Calculations on TaNbP2 in P3m1 with optB88-vdW yield a mean Fermi speed of 2.179 10⁵ m/s. With DFT (PBEsol), we obtain for 2H-SiC in P6₃mc, No. 186 (+2% biaxial strain in (0001), no Poisson relaxation) a softest optical mode frequency at q = 0 (negative if unstable) of 254.1 cm-1 and a ⟨ε∞⟩ of 7.259. When unstrained SiC (P63mc) is measured, the electronic permittivity is 6.84 (along c, long-wavelength limit of Cauchy fit to measured indices). Calculations on wurtzite AlSb ((112̄0) in-plane biaxial strain of -2.4%) with MACE-MPA-0 (machine-learned potential) yield an energy difference ΔE with respect to the unstrained lattice of 9.796 meV/atom and a mean biaxial stress (tension positive) of -2.189 GPa. With DFT (PBE), we obtain for Ga₄InAs₂Sb₃ in R3m, No. 160 an E_f of -0.17 eV per atom. With PBE+U, we obtain for Ca₃IrNiO₇ in I4mm, No. 107 a mean atomic volume of 12.5 Å³/atom. With DFT (PBEsol), we obtain for rhombohedral perovskite BiAlO₃ (+1.2% axial strain in the [0001] direction) a mean atomic volume of 11.2 Å³/atom. Calculations on ZrGeSi₂O₈ in C2/m, No. 12 with GW (G0W0 from PBE) yield a calculated direct gap Eg,dir of 5.026 eV. Calculations on Sr₄FeMoO₈ in Cmmm, No. 65 with PBE+U yield a cell length a of 5.563 Å, a lattice parameter b of 12.81 Å and a c lattice constant of 5.631 Å. Calculations on Si₂SeCTe₅ in P3m1, No. 156 with rev-vdW-DF2 (remark: doubtful: the result may have an error that comes from the set-up or the analysis) yield a first-shell ⟨d⟩ at the Si site of 2.808 Å. Calculations on In6AsPO8 in P23 with SevenNet-0 (machine-learned potential) yield a softest optical mode frequency at q = 0 (negative if unstable) of -116.8 cm-1. Calculations on Al2S3 in R-3c (+3% biaxial strain in the (0001) plane, other dimensions held) with SevenNet-l3i5 (machine-learned potential) yield a softest optical mode frequency at q = 0 (negative if unstable) of 156.3 cm-1. Calculations on TaWGe₂Si₂ in Cm, No. 8 with rSCAN (remark: doubtful: it includes the strain energy of another functional's geometry) yield an E_f of -0.16 eV per atom. Calculations on Li₅PS₄Cl₂ in Amm2, No. 38 with PET-OMAD-S (machine-learned potential) yield an E_f of -1.26 eV per atom. With GFN1-xTB (tight binding), we obtain for AlGa₂P₃ in P3m1, No. 156 a single-crystal elastic constant C44 of 33.92 GPa, a Poisson's ratio νH in the Hill approximation of 0.268, an empirical Vickers hardness estimate of 5.748 GPa, a vL (polycrystal) of 6.080 km/s, an aggregate shear-wave velocity VS of 3.425 km/s and a Debye temperature from elastic constants of 404.1 K. With DFT (PBE), we obtain for YZnIn in Imma, No. 74 (-3% axial strain in the [010] direction) a distance from indium to the furthest atom in its first coordination sphere of 3.382 Å and an avg. transverse strain εT of 0.813 %. With DFT (PBEsol), we obtain for an atomically thin sheet of VPBr (under an in-plane biaxial strain of +2%) an electronic DOS in a window of about ±0.2 eV centered on the Fermi energy of 0.949 states/eV per atom, a highest spin magnetic moment among all atomic sites of 0.074 μ_B, an energy difference ΔE with respect to the unstrained lattice of 7.693 meV/atom and a mean normal membrane stress (tension positive) of 1.973 N/m. With DFT (PBEsol), we obtain for ordered Cd₀.₂Zn₀.₈O in Imm2, No. 44 a mean atomic volume of 12.6 Å³/atom. Calculations on HfPdS4 in P2/m with rVV10 yield a cell length a of 5.665 Å, a lattice parameter b of 3.647 Å, a c lattice constant of 6.064 Å, a crystal density of 5.477 g/cm^3, a nearest-neighbor distance averaged over all atoms of 2.485 Å and a cell angle beta (conventional cell) of 91.33 degrees. With GW (G0W0 from PBE), we obtain for WSiO₄ in P4̄2₁m, No. 113 a calculated VBM–CBM gap of 0.34 eV. With DFT (PBEsol), we obtain for CsCl-type YZn (remark: without LO-TO splitting) a highest optical phonon frequency at Γ of 149 cm-1. With PET-OMat-S (machine-learned potential), we obtain for ScNb₂AsS₄ in P3̄m1, No. 164 an E_f of -0.81 eV per atom. Calculations on AuCuO₂ in R3̄m, No. 166 with LAK yield an electronic DOS in a window of about ±0.2 eV centered on the Fermi energy of 0.457 states/eV per atom and a mean Fermi speed of 3.432 10⁵ m/s. Calculations on LuLa₄Sc₃Si₄ in C2/m, No. 12 (+1% axial strain in the [001] direction) with DFT (PBE) yield an electronic DOS in a window of about ±0.4 eV centered on the Fermi energy of 1.062 states/eV per atom. With MEAM (force field), we obtain for MnFe₂Co in C2/m, No. 12 (-3.6% uniaxial deformation along [100], cell otherwise fixed) an energy difference ΔE with respect to the unstrained lattice of 16.83 meV/atom and a uniaxial stress (+ tensile, − compressive) of -13.47 GPa. With SCAN, we obtain for InPb in Pm3̄m, No. 221 a calculated VBM–CBM gap of 0.00 eV. Experimentally, InPb (phase not stated) has a band gap of 0 eV (a metal, no gap). Calculations on HgMn in P4/mmm (on the lattice of PtMn) with revPBE yield a magnetic moment of 0.00 μB per atom. Calculations on RbYCr₂O₆ in P4/mmm, No. 123 (alternating spin-up and spin-down (100) planes) with DFT (PBE) yield a magnetic moment of 0.00 μB per atom. Calculations on Cs4BiTaF12 in P-3m1 with DFT (PBE) yield a cell length a of 6.730 Å, a c lattice constant of 11.04 Å, a crystal density of 4.407 g/cm^3 and a nearest-neighbor distance averaged over all atoms of 2.301 Å. Calculations on cubic perovskite CsCdBr₃ in Pm3̄m, No. 221 with DFT (PBEsol) yield a mean atomic volume of 32.9 Å³/atom. As measured, it has a volume of 30.28 Å³/atom (diffraction). With DFT-LDA, we obtain for AlPt₃ in Pm3̄m, No. 221 (lattice fixed to that of FePt₃) a softest optical mode frequency at q = 0 (negative if unstable) of 110.4 cm-1. With MACE-MPA-0 (machine-learned potential), we obtain for Fe₆PtAu in P4/mmm, No. 123 a mean atomic volume of 13.3 Å³/atom. Calculations on an atomically thin sheet of SnSeTe with PET-OMat-S (machine-learned potential) (remark: without LO-TO splitting) yield a highest optical phonon frequency at Γ of 205 cm-1.